Compound & Symmetry & System & measured & Functional & Remark & Result \\
\hline
TiS3 & P21/m & +3% shear strain between [010] and [001] & - & HSE06+D3 & - & CBM effective mass 0.73 m0 \\
MnSnS4 & P2/m & no spin & - & MS2 & - & electronic DOS in a window of about ±0.4 eV centered on the Fermi energy 0.963 states/eV per atom \\
Mn-Ag-Au compound MnAg$_{9}$Au$_{2}$ & #123 & - & - & PBEsol & - & cell volume per atom 16.5 Å³/atom \\
CO2 & P42/mnm & - & CO2 (alpha-CO2 (cubic), Pa-3): highest zone-centre phonon 2344 cm⁻¹ (film, 65 K, infrared transmission spectroscopy) & SevenNet-l3i5+D3(BJ) (machine-learned potential) & without LO-TO splitting & highest phonon wavenumber at q = 0 (without LO–TO splitting) 2314 cm-1 \\
V$_{3}$Se$_{4}$Te$_{2}$ & #156 & - & - & r2SCAN+D3(BJ) & - & magnetic moment 0.34 μB per atom \\
NiGeO$_{3}$ & #148 & R-3 order with 62% unlike pairs & - & PBEsol & not the ground state & magnetic moment 0.40 μB per atom \\
strontium zinc oxide (SrZn$_{2}$O$_{3}$) & #71 & - & - & PBEsol & - & cell volume per atom 12.3 Å³/atom \\
Nb-Mo compound Nb$_{7}$Mo & #123 & -0.75% biaxial strain in the (110) plane & - & r2SCAN & - & strain component in the direction normal to (110) 1.086 % \\
Li2TlAsS4 & I-42m & +1.5% biaxial strain in the (100) plane & - & HSE06+BSE & - & lowest direct exciton binding energy 0.372 eV \\
C18H4F4N4S4 & P-1 & at 3 GPa & - & HSE06+D3 & - & CBM effective mass 1.57 m0 \\
magnesium titanate & #63 & - & MgTiO3 (trigonal, R-3): formation enthalpy -1572.6 kJ/mol (298 K) & SevenNet-0 (machine-learned potential) & - & formation energy per atom -2.88 eV atom⁻¹ \\
BeZnSeTe & #25 & -3% biaxial strain in the (010) plane & - & GW (G0W0 from HSE06) & - & calculated VBM–CBM gap 2.34 eV \\